First-principles data

Formula  Space group  Functional  Remark  Result  experimental value
SrGa₂AsH₂  #8  DD-RSH-CAM with spin-orbit coupling  -  calculated band gap 1.51 eV  -
K₄Nb₃SbO₁₂  #166  r2SCAN  -  density 4.91 g/cm³; energy of cohesion 5.49 eV per atom  -
CrPS4  C2/m  r²SCAN+rVV10  -  largest atomic magnetic moment 2.72 Bohr magnetons; saturation magnetic polarisation J_s 0.00 T; min(E_non-FM) − E_FM -1 meV per magnetic atom  ordered moment 2.8 μB (for Cr, 3 K, neutron powder diffraction)
SiIBr  #62  r²SCAN+D4  without LO-TO splitting  maximum zone-center phonon frequency (no LO-TO splitting) 520 1/cm  -